DFT results

Cd3Ga2O6 in No. 160 by GGA-PBEsol → elastic constant C44 16.45 GPa
VPt2Si3 in Pmc21 by PET-OMAD-S (machine-learned potential) → shear modulus (Hill average) 92.34 GPa, Young's modulus (Hill average) 237.6 GPa, Poisson's ratio (Hill average) 0.286, longitudinal speed of sound in a polycrystal 5.466 km/s, transverse speed of sound in a polycrystal 2.991 km/s, elastic Debye temperature 411.1 K
Co8Ge5Si3 in No. 146 by SevenNet-0 (machine-learned potential) → shear modulus (Hill average) 60.16 GPa, Young's modulus (Hill average) 161.0 GPa, elastic constant C11 252.8 GPa, elastic constant C12 124.7 GPa, elastic constant C13 122.3 GPa, elastic constant C33 249.1 GPa
Sr2HfZrO6 in P4/mmm by r²SCAN → mean electron mass 0.52 electron masses
Ti4Ta3VC8 in C2/m by r²SCAN → shortest distance from Ta to its first shell of neighbours 2.195 Å, longest distance from Ta to its first shell of neighbours 2.198 Å
Ni2CuSb in No. 225 by GGA-PBE → density 9.322 g/cm³, mean distance to the nearest neighbour 2.597 Å, lattice constant a 5.997 Å, mean distance from the Cu site to its 8 nearest neighbours 2.597 Å
trigonal tellurium, +1.2% uniaxial strain along [0001] by SevenNet-l3i5+D3(BJ) (machine-learned potential) (remark: doubtful: it relaxed to a cell whose proportions differ from the given one's by over 8%) → volume 31.1 Å³ per atom [expt.: unstrained Te (P3121): volume = 33.99 Å³/atom (diffraction)]
VCr2O6 in P-421m by GGA-PBE → density of states within about 0.4 eV of the Fermi level 0.337 states/eV per atom, spin polarisation near the Fermi level 85.56 %, largest spin moment on one atom 2.203 μB
silver aluminium telluride (AgAlTe2) in No. 122, +2.25% biaxial strain in the (001) plane by GGA-PBE (remark: doubtful) → static permittivity 11.1
Hf3ZrO8 in No. 1, +0.75% shear strain between [010] and [001] by GGA-PBEsol → mean electron mass 1.34 electron masses
GeSi5 in No. 44 by GGA-PBE (remark: doubtful) → mean electron mass 0.27 electron masses
B1 carborundum by AM05 (remark: doubtful: it includes the strain energy of another functional's geometry) → energy relative to the P3m1 structure 630.3 meV/atom
C2Si5 in No. 160 by GGA-PBEsol → density of states within about 0.4 eV of the Fermi level 0.248 states/eV per atom
tungsten monocarbide (WC) in No. 186, on the lattice of WN by r²SCAN (remark: doubtful) → density of states within about 0.2 eV of the Fermi level 0.203 states/eV per atom
Ru2PS2Br in P21, +1.5% biaxial strain in the (001) plane by DFT-LDA → lattice constant a 5.787 Å, lattice constant b 5.754 Å, lattice constant c 5.714 Å, density 6.584 g/cm³, mean distance to the nearest neighbour 2.261 Å, shortest distance from Br to its first shell of neighbours 2.464 Å
LiScBr4 in No. 65 by PBE0 → calculated smallest direct gap 4.128 eV
BiSeS in C2/m by PBE+D3(BJ) → mean electron mass 0.25 electron masses
Cd2Zn2Se3Te in No. 25, +2.4% shear strain between [001] and [010] by HSE06@PBE → calculated smallest direct gap 1.134 eV
Sc2Ge2Te5 in P-3m1, -2.25% biaxial strain in the (0001) plane by HSE → calculated band gap 0.72 eV
Pb2RuNbO6 in P4/mcc by GGA-PBE → energy of formation -1.58 eV per atom
scheelite-type NaO4I by DFT-LDA → calculated band gap 1.14 eV
TaVS5 in No. 6 by GGA-PBEsol → density of states within about 0.2 eV of the Fermi level 0.623 states/eV per atom, largest spin moment on one atom 0.000 μB
yttrium orthotantalate (YTaO4) in No. 65 by GGA-PBEsol → bulk modulus 186 GPa
KNbH3 in No. 221, +1% biaxial strain in the (111) plane by PET-OMAD-S (machine-learned potential) (remark: without LO-TO splitting) → top optical phonon 1373 cm⁻¹
cubic perovskite barium titanium oxide by rigid-ion Morse (force field) → volume 12.8 Å³ per atom [expt.: volume = 13.14 Å³/atom (298 K, diffraction)]
Cd4SSe2Te in No. 156 by PBE0 → calculated band gap 1.53 eV
cubic strontium tin oxide by revTPSS → mean electron mass 0.18 electron masses
ScAu2 in I4/mmm by DFT-LDA → density of states within about 0.2 eV of the Fermi level 0.332 states/eV per atom, mean Fermi velocity 5.933 10⁵ m/s
hcp Sc in P63/mmc, at 1.5 GPa by GGA-PBEsol → change in volume -2.486 %
Cs2LiFeF6 in No. 164 by SevenNet-0 (machine-learned potential) → bulk modulus 22 GPa
KH3F4 in No. 167, +1.5% uniaxial strain along [1-100] by PET-MAD-S 1.6 (machine-learned potential) (remark: doubtful: it relaxed to a cell whose proportions differ from the given one's by over 8%) → volume 11.5 Å³ per atom [expt.: unstrained KH3F4 (R-3c): volume = 11.86 Å³/atom (diffraction)]
LaFe4P12 in Im-3, -2.4% uniaxial strain along [111] by RPBE → density of states within about 0.4 eV of the Fermi level 0.301 states/eV per atom